DFT results

3R-GaSe
functional: r²SCAN+D4
calculated E_g: 1.4 eV
observed: band gap 2.0 eV

NaI [#225], (110) face, 9.1 Å film
functional: HSE06 hybrid DFT
VBM depth below vacuum: 6.4 eV
observed: NaI (Fm-3m): ionisation energy 7.26 eV (photoelectric threshold)

Mg3Zn2O5 [#12], (100) face, 4.3 Å film
functional: GGA-PBEsol
VBM depth below vacuum: 4.2 eV

HfWO4 [#65]
functional: GGA-PBE
density of states within about 0.2 eV of the Fermi energy: 0.747 states/eV per atom
modulus of rigidity (Hill average): 82.56 GPa
Hill-averaged Young's modulus: 221.6 GPa
ν (Hill average): 0.342
speed of sound (longitudinal, polycrystalline): 5.957 km s⁻¹
transverse wave speed c_T in a polycrystalline solid: 2.919 km s⁻¹

HfZrO4 [#88], neutral oxygen vacancy defect, 24-atom cell, from the pure elements
functional: SevenNet-0 (machine-learned potential)
defect formation energy: 6.4 eV

hexagonal delafossite CuScO2, (11-20) face, 4.8 Å film
functional: SevenNet-l3i5+D3(BJ) (machine-learned potential)
surface energy per unit area: 1.4 J/m^2

tetragonal scheelite BiVO4 [I41/a], (001) surface, 8.7 Å film
functional: PET-MAD-S 1.6 (machine-learned potential)
surface energy per unit area: 0.5 J/m^2

Ga5Al3As8 [#156], neutral arsenic antisite on the aluminum site (site 3 of 3), 48-atom cell, from the pure elements
functional: GGA-PBEsol
remark: doubtful: it includes the strain energy of another functional's geometry
defect formation energy: 2.2 eV

La2O3 [#164]
functional: DFT-LDA
volume: 16 A^3/atom
observed: La2O3 (Ia-3): volume 18.62 Å³/atom (diffraction)

InGa2AlSb4 [#156], (11-20) face, 11.0 Å film
functional: DFT-LDA
calculated E_g: 0.9 eV

Si4Ge3Sn [#156]
functional: GGA-PBEsol
density of states within about 0.4 eV of the Fermi energy: 0.112 states/eV per atom

NiHI [#194], (11-20) face, 8.8 Å film
functional: GGA-PBE
density of states within about 0.2 eV of the Fermi energy: 0.653 states/eV per atom

SrHfTe6 [#38]
functional: DFT-LDA
density of states within about 0.2 eV of the Fermi energy: 0.368 states/eV per atom

Al2PCl [#31], nanosheet, 1 layer
functional: RPBE+D3
cleavage energy E_cl: 0.1 J/m^2

TaTe2 [#194]
functional: DFT-LDA
density of states within about 0.4 eV of the Fermi energy: 0.671 states/eV per atom

TaNbC2 [#187], molybdenum atom occupying a niobium lattice site, 1 in 9
functional: DFT-LDA
a: 2.999 angstrom
c: 5.682 angstrom
⟨d_NN⟩ (dopant site, 6-fold coordination): 2.209 angstrom
volume change per atom: -0.589 %

TiMoSe2Te2 [#156], neutral selenium antisite on the molybdenum site, 24-atom cell, from the pure elements
functional: rev-vdW-DF2
defect formation energy: 3.9 eV

Ge2BiSbTe4Se [Cm]
functional: PET-MAD-S 1.6 (machine-learned potential)
ω_max(Γ) of the simulation cell: 171.3 1/cm

Sc5Ta5Ge6 [#6]
functional: MACE-MPA-0 (machine-learned potential)
formation energy from the elements: -0.5 eV per atom

NbW3Se8 [#25], neutral selenium vacancy defect (site 4 of 4), 24-atom cell, from the pure elements
functional: r²SCAN+D3(BJ)
defect formation energy: 2.7 eV

InAlO3 [#160], (11-20) face, 6.6 Å film
functional: GGA-PBE
average distance from each atom to its closest neighbor: 1.892 angstrom
separation of the film's two opposite outermost atomic planes: 6.374 angstrom
smallest interatomic separation: 1.730 angstrom

Ni [#225], (111) face, 6.0 Å film
functional: DFT-LDA
remark: doubtful
magnetic moment: 0.7 μB/atom

ScPdSb, (110)-oriented film, about 9 Å thick (on the ordered crystal's own axes)
functional: GGA-PBE
electron affinity χ: 3.7 eV

InGa3N4 [#156]
functional: B3LYP
calculated largest gap near E_F: 2.367 eV
calculated E_gap (HOMO-LUMO): 2.367 eV
observed: InGa3N4 (alloy, P63mc): band gap 2.55 eV (film, 105 nm, 295 K, optical transmission)

TiTaSi4 [F222]
functional: DFT-LDA
density of states within about 0.4 eV of the Fermi energy: 0.274 states/eV per atom

TaInSe2 [#156], neutral indium vacancy defect, 36-atom cell
functional: GGA-PBEsol
density of states within about 0.4 eV of the Fermi energy: 0.437 states/eV per atom

TiNbRu2 [P4/mmm], (110) surface, 8.6 Å film
functional: GGA-PBEsol
average distance from each atom to its closest neighbor: 2.603 angstrom
separation of the film's two opposite outermost atomic planes: 6.750 angstrom
smallest interatomic separation: 2.532 angstrom

VSSe [#186]
functional: PBE+D3(BJ)
volume: 18 A^3/atom

Bi5SbSeTe8, neutral selenium antisite on the tellurium site (site 3 of 8) in a sheet, 30-atom cell, from the pure elements
functional: GGA-PBEsol
defect formation energy: -0.3 eV

Pb3SnO4 [#6], nanosheet, 2 layers
functional: rev-vdW-DF2
average distance from each atom to its closest neighbor: 2.212 angstrom
z_max − z_min of the atomic positions: 8.749 angstrom
average spacing between neighboring layers: 5.976 angstrom

TiO2-B, (001) face, 6.3 Å film
functional: GGA-PBEsol
electron affinity χ: 4.4 eV
observed: TiO2 (phase not stated): electron affinity 4.2 eV (approximate, solar cell photoanode)

Cu4In3GaO8 [#164], neutral indium vacancy defect (site 2 of 2), 48-atom cell, from the pure elements
functional: PET-OMat-S (machine-learned potential)
defect formation energy: 5.8 eV